DFT results

Sc3Ta2WC6 in C2/m; r2SCAN; Sc 3d orbital occupancy per atom 1.8; Ta 5d orbital occupancy per atom 3.6; W 5d orbital occupancy per atom 4.4; C 2p orbital occupancy per atom 3.4; E_F-referenced center of mass of the occupied C 2p partial DOS -3.44 eV
η-AuSn₄ in #68, 119Sn Mössbauer parameters; r2SCAN; chemical isomer shift of tin relative to SnO₂ or CaSnO₃ 2.65 mm/s; Sn quadrupole splitting -0.37 mm/s; principal component of the electric field gradient at the tin site 4.01 ×10²¹ V/m²; η of the EFG at Sn 0.80
Ru₅CuSi₄ in #123; r2SCAN; B_0 256 GPa
NbVFe in Imma; r2SCAN; average interband contribution to Im(ε) in the 800–2500 nm range 43
AgIn5Te8 in C2; r²SCAN+rVV10; heat of formation -0.4 eV/atom; vs observed: AgIn5Te8 (P-42m): formation enthalpy = -507.1 kJ/mol (powder, 298 K, solid-state EMF at 420-489 K)
LaTiRh2Al in I-4m2; r2SCAN; average volume per atom 19 A^3/atom
HfTi₂IrAu₂Al₃ in #38; r2SCAN; ⟨V_Bader⟩(Hf) 14.0 Å³; ⟨V_Bader⟩(Ti) 10.9 Å³; ⟨V_Bader⟩(Ir) 34.2 Å³; ⟨V_Bader⟩(Au) 30.4 Å³; ⟨V_Bader⟩(Al) 7.1 Å³
Ti₃Pd₃Pt₂ in #47; r²SCAN + SOC; anisotropy constant K 0.48 MJ/m³; magnetocrystalline energy 0.12 meV per magnetic atom
Ag2Cr3TaS8 in Pmna; r²SCAN shifted to the HSE06 gap; long-wavelength index of refraction 3.28; ε_∞ 10.8; refractive index n (λ = 589 nm) 3.43; double refraction at long wavelengths 0.069; optical anisotropy Δn (589 nm) 0.084; absorption threshold for vertical transitions at α = 1 μm⁻¹ 1.07 eV
C₂H₂KN₅O₂ in #14; r²SCAN+rVV10 shifted to the HSE06 gap; long-wavelength index of refraction 1.68; ε_∞ 2.82; refractive index n (λ = 589 nm) 1.71; double refraction at long wavelengths 0.198; optical anisotropy Δn (589 nm) 0.210; Abbe coefficient 33
Ba3CrNb2O9 in P-3m1; r²SCAN+U; total magnetic moment per atom 0.1 μ_B/atom
Li₁₄Cr₂N₈H in #147; HSE06; calculated band gap 0.8 eV